DFT results

[DFT-r2SCAN] Hf4AlSnC2 in P-6m2, hexagonal: permittivity at 633 nm (ε1) = 0.37, permittivity at 633 nm (ε2) = 16
[DFT-r2SCAN] defect pyrochlore lead metastannate: states at the Fermi level per eV per atom of its element (Pb 6s) = 0.26, states at the Fermi level per eV per atom of its element (Pb 6p) = 0.046, states at the Fermi level per eV per atom of its element (Sn 5s) = 0.00, states at the Fermi level per eV per atom of its element (Sn 5p) = 0.003, states at the Fermi level per eV per atom of its element (O 2p) = 0.46
[DFT-r2SCAN] YCu2Al4 in Pnma, orthorhombic: computed band gap = 0.00 eV
[r²SCAN+U+rVV10] Rb2VI5Br in Fmm2, orthorhombic: electrons per atom (filled shells, Rb 4p) = 6.0, band centre from the Fermi level (filled shells, Rb 4p) = -10.24 eV, electrons per atom (filled shells, V 3d) = 3.6, band centre from the Fermi level (filled shells, V 3d) = -1.92 eV, electrons per atom (filled shells, I 5p) = 5.4, band centre from the Fermi level (filled shells, I 5p) = -1.63 eV
[r²SCAN+rVV10] C6H8FeN10O2S2 in C2/c, monoclinic: nearest neighbours (O–H) = 0.98 Å, nearest neighbours (C–H) = 1.08 Å, nearest neighbours (C–N) = 1.18 Å, nearest neighbours (N–N) = 1.27 Å, nearest neighbours (C–S) = 1.61 Å, nearest neighbours (Fe–N) = 2.02 Å
[r²SCAN+rVV10] Sr2N (distrontium nitride) in R-3m, rhombohedral: shear modulus = 11.2 GPa, Young's modulus = 29.7 GPa, Poisson ratio = 0.32, density = 3.57 g/cm³, hydrostatic bulk modulus = 26.8 GPa, universal anisotropy index = 13 [experimental value: density 3.547 g/cm³ (X-ray), bulk modulus 33 GPa (synchrotron powder XRD in a diamond-anvil cell at room temperature)]
[DFT-r2SCAN] Rh5Zn2InB2 in P4/mbm: mean Bader basin volume (Rh) = 16.0 Å³, mean Bader basin volume (Zn) = 11.8 Å³, mean Bader basin volume (In) = 14.3 Å³, mean Bader basin volume (B) = 6.6 Å³
[r²SCAN+rVV10] C14H12CuN2O8S2 in P-1, triclinic: site moments (N) = 0.04 μB, site moments (Cu) = 0.71 μB